Simulation summary

| compound | symmetry | method | volume [Å3/atom] | lab value |
|---|---|---|---|---|
| triclinic HgC12F23 | P-1, triclinic | rev-vdW-DF2 | 14.7 | - |
| trigonal Ta7B2C6 | P-3m1, trigonal | r2SCAN | 10.7 | - |
| cubic Pd2ScSb | Fm-3m, cubic | r2SCAN | 17.7 | - |
| hexagonal TlGeTa2Te2 | P63/mmc, hexagonal | r2SCAN+rVV10 | 25.1 | - |
| triclinic ordered Ba0.4375Sr0.5625O2 | P1, triclinic | r2SCAN | 15.6 | - |
| TiWO5 | P4/n | r2SCAN+U+rVV10 | 12.9 | - |
| tetragonal AlMnLaSrO6 | P4/nmm, tetragonal | r2SCAN+rVV10 | 10.8 | - |
| tetragonal Al2NiO | P-4m2, tetragonal | r2SCAN | 12.3 | - |
| TiSb2 | I4/mcm | r2SCAN | 21.7 | volume = 21.51 Å³/atom (293 K, diffraction) |
| Ca7SnGe8F48 | R3 | r2SCAN | 14.3 | - |
| tetragonal InPtBaKTe4 | I4/mcm, tetragonal | r2SCANh | 33.0 | - |
| hexagonal AgBa2Li2AsTe2 | P63mc, hexagonal | r2SCAN+rVV10 | 29.2 | - |
| Sr3GeS4 | Pmn21 | HSE06 | 26.8 | - |
| cubic Ti3Sr4GeO12 | Im-3m, cubic | r2SCAN | 11.7 | - |
| Cd9(OH)2I2Cl4F10 | P-3m1 | HSE06+D3 | 16.9 | - |
| LiSrSb | Pnma | r2SCAN+rVV10 | 27.2 | volume = 27.29 Å³/atom (diffraction) |